DFT results

Ta2PtS4Se2 [No. 12], ultrathin sheet, 1-layer by LDA (remark: doubtful: it includes the strain energy of another functional's geometry) -> formation energy from the elements -0.87 eV atom⁻¹
ScZnGa5 [P4/mmm], neutral B interstitial, 28-atom cell, from the pure elements by r2SCAN+SOC (remark: doubtful: it includes the strain energy of another functional's geometry) -> ΔE_f 1.12 eV
(100)-oriented PbClI surface [No. 129], 11.8 Å thick by HISS+SOC -> computed minimum vertical band gap 2.839 eV
RhRu5 [No. 155] by r2SCAN -> computed E_g 0.00 eV
(010)-oriented Zn3Au2Y3 surface [No. 63], 10.3 Å thick by r2SCAN -> mean nearest-neighbour distance 2.740 Å, slab thickness between the outermost nuclei 8.150 Å, min. internuclear distance 2.522 Å
Ga3Pd4Ge [No. 146] by MACE-MPA-0 (machine-learned potential) -> average volume per atom 15.3 A^3/atom
SrPO3F (strontium monofluorophosphate) [No. 14], (001)-oriented surface, 10.3 Å thick by HSE06 -> computed minimum vertical band gap 6.608 eV
Y2MgSe3 [No. 139] by PBEsol (remark: without LO-TO splitting) -> highest phonon wavenumber at q = 0 (without LO–TO splitting) 244 1/cm
Sc2CuAl [P4/mmm], Zr substituting for Sc, 12.5% Zr by r2SCAN -> a 3.228 Å, lattice constant c 6.979 Å, average distance from the dopant site to its 13 nearest neighbors 3.031 Å, per-atom volume change ΔV/V_0 -0.335 %
V4Cr3Mo2 [Cm] by r2SCAN -> near-Fermi-level density of states (DOS, window half-width ≈ 0.4 eV) 0.740 states/eV per atom, ΔE_mix vs. C2/m V4Mo5 and C2/m V4Cr5 30.09 meV per atom
IrFe3Sc2 [No. 166], neutral iridium on the iron site, pure-element reservoirs, 24-atom supercell by MACE-MPA-0 (machine-learned potential) -> ΔE_f -0.78 eV
Ti3Mo2Cu [P4/mmm], neutral Mo vacancy, 24-atom cell by PBEsol -> near-Fermi-level density of states (DOS, window half-width ≈ 0.4 eV) 1.125 states/eV per atom
(010)-oriented CdAuCs2O surface [No. 11], 7.3 Å thick by r2SCAN -> surface energy σ 0.33 J m⁻²
BeHg4Te5 [Cm] by HSE06 -> computed minimum vertical band gap 0.498 eV
Th3N4 (trithorium tetranitride) [No. 166], phosphorus replacing nitrogen (3-fold site), 3.57% P substitution by r2SCAN -> computed maximum gap around the Fermi energy 1.778 eV, computed E_LUMO − E_HOMO 1.778 eV; vs expt.: undoped Th3N4 (R-3m): band gap = 1.7 eV
Pt6Hf4Cd3Mg [No. 6] by PET-MAD-S 1.6 (machine-learned potential) -> bulk modulus B_0 135 GPa